First-principles data

MACE-MPA-0 (machine-learned potential) predicts that Ag8SbAs3 in Amm2 has a volume of 19.9 A^3/atom.
PBE+U gives F18 Li5 Mn3 Na1 in C2 a volume of 11.6 A^3/atom.
PBE+U gives Ag1 Mn1 Na2 O3 in P42/mnm a volume of 13.6 A^3/atom.
revPBE predicts that Mn2 Mo1 Ti1 in Fm-3m has a volume of 13.3 A^3/atom.
LAK predicts that C1 Nb2 in P-3m1 (external pressure of 12 GPa) has a volume of 13.8 A^3/atom.
PET-MAD-S 1.6+D3(BJ) (machine-learned potential) predicts that Ga1 In5 P2 Sb4 in Cm has a volume of 30.2 A^3/atom.
PBEsol predicts that SnGe in P63mc has a volume of 28.5 A^3/atom.
rVV10 predicts that ordered CdS0.5Se0.5 in Amm2 has a volume of 24.3 A^3/atom.
PET-MAD-S 1.6 (machine-learned potential) gives W3Mo5N8 in P-6m2 a volume of 10.0 A^3/atom.
PBEsol predicts that Co1 Ni3 Si4 in R3 (under uniaxial strain of +1% in the [0001] direction) has a volume of 11.0 A^3/atom.
SevenNet-0+D3(BJ) (machine-learned potential) predicts that SiO2 in I41/amd (-2.4% uniaxial strain along [100]) has a volume of 8.5 A^3/atom. Experiment gives unstrained SiO2 (P3221) a volume of 12.56 Å³/atom (diffraction).
PBEsol predicts that ordered Al0.2Sc0.8N in I4/m has a volume of 10.7 A^3/atom.
LAK gives monoclinic AlNbO4 in C2/m (-2.4% uniaxial strain along [100]) a volume of 11.8 A^3/atom.
PBEsol gives In1 N2 Y1 in P4/mmm a volume of 13.5 A^3/atom.
PBE predicts that In3Al3P3Sb2As in Pmm2 has a volume of 26.7 A^3/atom.
MACE-MPA-0 (machine-learned potential) gives In2 O1 Te1 in Ima2 (remark: doubtful: it relaxed to a cell whose proportions differ from the given one's by over 8%) a volume of 29.7 A^3/atom.
PET-OMAD-S (machine-learned potential) predicts that beta-Si3N4 has a volume of 10.5 A^3/atom. In the lab, Si3N4 (P63/m) shows a volume of 10.40 Å³/atom (295 K, diffraction).
PW91 predicts that Hg1 Se1 Te1 Zn1 in R3m has a volume of 29.4 A^3/atom.
vdW-DF-C09 predicts that ordered Sn0.25Si0.75 in P3m1 has a volume of 23.8 A^3/atom.
PBE+D3(BJ) predicts that Cd1 S3 Zn2 in I-4m2 (biaxially strained by +2% in the (001) plane) has a volume of 21.7 A^3/atom.
PBEsol predicts that ordered Hf0.25Ti0.75O2 in P-4m2 (biaxially strained by -0.5% in the (100) plane) has a volume of 11.9 A^3/atom.
PBE gives Al3 C3 Mo4 Sc2 in Cmcm (biaxially strained by -0.8% in the (001) plane) a volume of 14.1 A^3/atom.
PBEsol predicts that Cr1 O4 Pb1 in Cmmm (biaxially strained by -0.5% in the (001) plane) has a volume of 11.6 A^3/atom. In the lab, unstrained Cr1 O4 Pb1 (P21/c) shows a volume of 14.67 Å³/atom (diffraction).
PET-MAD-S 1.6 (machine-learned potential) predicts that zinc-blende ZnS in F-43m has a volume of 19.6 A^3/atom. When it is measured, the volume is 20.51 Å³/atom (diffraction).